{"formula": "tetradymite-type Bi₂Se₂Te", "case": "sheet, 3-layer-thick film", "xc": "HSE06@PBE", "theoretical minimum direct energy gap [eV]": 1.063, "lab value": "bulk Bi2Se2Te (alloy, R-3m): band gap 0.25 eV (ARPES at 10-80 K)"}
{"formula": "In5GaAs3P3", "sg": "Pm", "xc": "PBEsol+D3(BJ)", "remark": "doubtful: the gap is so narrow that the bands may be inverted", "directionally averaged hole effective mass (harmonic mean) [m_0]": 0.061}
{"formula": "(112̄0) AlAs₅GaIn₃ surface", "sg": "R3m, no. 160", "case": "4.2 Å slab", "xc": "PBEsol", "conduction band minimum below the vacuum level [eV]": 3.69}
{"formula": "(0001) GeSn surface", "sg": "R3̄m, no. 166", "case": "hydrogen-terminated film, 21.5 Å thick", "xc": "PBE", "E_vac − EF [eV]": 4.61}
{"formula": "(111) fcc Ni surface", "case": "10.2 Å slab", "xc": "LDA", "E_vac − EF [eV]": 5.12, "lab value": "work function 5.2 eV ((111) face)"}
{"formula": "InGa4N5", "sg": "R3m", "case": "Zn substituting for Ga (site 2 of 4), 1 in 12", "xc": "PBE", "lattice parameter along the a axis [Å]": 3.286, "lattice parameter c [Å]": 40.52, "average bond length at the dopant site (4 nearest neighbors) [Å]": 2.057, "relative change in mean atomic volume [%]": 0.231}
{"formula": "rhombohedral Bi₂Te₃", "case": "sheet, 2-layer-thick film", "xc": "HSE06@PBE", "theoretical band-gap energy [eV]": 0.98, "lab value": "Bi2Te3 (R-3m): band gap 0.5 eV (film, 1 layer, In situ ARPES)"}
{"formula": "O₈Si₃Ti", "sg": "Cmmm, no. 65", "case": "neutral O vacancy defect (site 1 of 3), 24-atom simulation cell", "xc": "HSE06", "remark": "doubtful", "theoretical maximum gap around the Fermi energy [eV]": 2.021}
{"formula": "S₈Sn₂TiZr", "sg": "P2, no. 3", "case": "sheet, 1 ML", "xc": "LDA", "formation energy from the elements [eV atom⁻¹]": -0.94}
{"formula": "CdHg₄STe₄", "sg": "Cm, no. 8", "xc": "Stillinger-Weber (force field)", "GH [GPa]": 16.11, "aggregate Young's modulus Y (VRH) [GPa]": 43.33, "Γ-point frequency of the computational cell's topmost phonon branch [cm^-1]": 325.2, "mixing enthalpy with respect to Imm2 Hg₅STe₄ and Imm2 Cd₅STe₄ [meV per atom]": 4.578, "Hill-averaged Poisson ratio": 0.345, "longitudinal sound velocity vl (polycrystalline) [km s⁻¹]": 2.992}
{"formula": "(001) Co₄Fe surface", "sg": "C2/m, no. 12", "case": "5.3 Å slab", "xc": "PET-OMat-S (machine-learned potential)", "surface formation energy [J m⁻²]": 2.59}
{"formula": "(100) GeO₄Sn surface", "sg": "I4̄m2, no. 119", "case": "3.9 Å slab", "xc": "PBEsol", "ionization potential (IP) [eV]": 7.67}
{"formula": "InN₄Sc₂Y", "sg": "I4̄m2, no. 119", "case": "neutral N vacancy defect (next to 1 In, 3 Sc and 2 Y), 32-atom cell, chemical potentials of the pure elements", "xc": "PET-OMat-S (machine-learned potential)", "defect formation enthalpy ΔHf [eV]": 2.73}
{"formula": "(101̄0) AuCuSb₂ surface", "sg": "P3̄m1, no. 164", "case": "14.8 Å slab", "xc": "PBEsol", "remark": "doubtful", "near-Fermi-level density of states (DOS, window half-width ≈ 0.2 eV) [states/eV per atom]": 0.333}
{"formula": "(112̄0) AlBNP surface", "sg": "P3m1, no. 156", "case": "6.3 Å slab", "xc": "PBEsol", "ionization potential (IP) [eV]": 5.30}
{"formula": "(112̄0) AlGaN₂ surface", "sg": "R3m, no. 160", "case": "9.4 Å slab", "xc": "LAK", "ionization potential (IP) [eV]": 5.87}
{"formula": "spinel Fe₂GeO₄", "xc": "PBE", "lattice parameter along the a axis [Å]": 8.453, "lab value": "a = 8.411 Å (spinel, normal spinel)"}
{"formula": "(112̄0) Ge₃Sn surface", "sg": "R3m, no. 160", "case": "hydrogen-terminated film, 8.3 Å thick", "xc": "r2SCAN+rVV10", "conduction band minimum below the vacuum level [eV]": 3.58}
{"formula": "C₄Si₃Sn", "sg": "R3m, no. 160", "xc": "r2SCAN", "remark": "doubtful: it includes the strain energy of another functional's geometry", "formation energy from the elements [eV atom⁻¹]": 0.05}
{"formula": "Se₄SnTa", "sg": "P2/m, no. 10", "case": "sheet, 2-layer-thick film", "xc": "r2SCAN+rVV10", "theoretical band-gap energy [eV]": 0.00}
{"formula": "antifluorite Na₂Se", "sg": "Fm3̄m, no. 225", "xc": "PBEsol", "volume per atom [Å^3/atom]": 25.8, "lab value": "volume 26.31 Å³/atom (diffraction)"}
{"formula": "(100) PdPtSi₂ surface", "sg": "Pmn2₁, no. 31", "case": "3.6 Å slab", "xc": "PET-OMat-S (machine-learned potential)", "surface formation energy [J m⁻²]": 1.09}
{"formula": "In₂LiPt", "sg": "Fm3̄m, no. 225", "case": "neutral Li antisite on the In site, 32-atom cell, chemical potentials of the pure elements", "xc": "PBE", "defect formation enthalpy ΔHf [eV]": -0.64}
{"formula": "HgSeTeZn", "sg": "P3m1, no. 156", "xc": "HSE06", "theoretical band-gap energy [eV]": 0.67}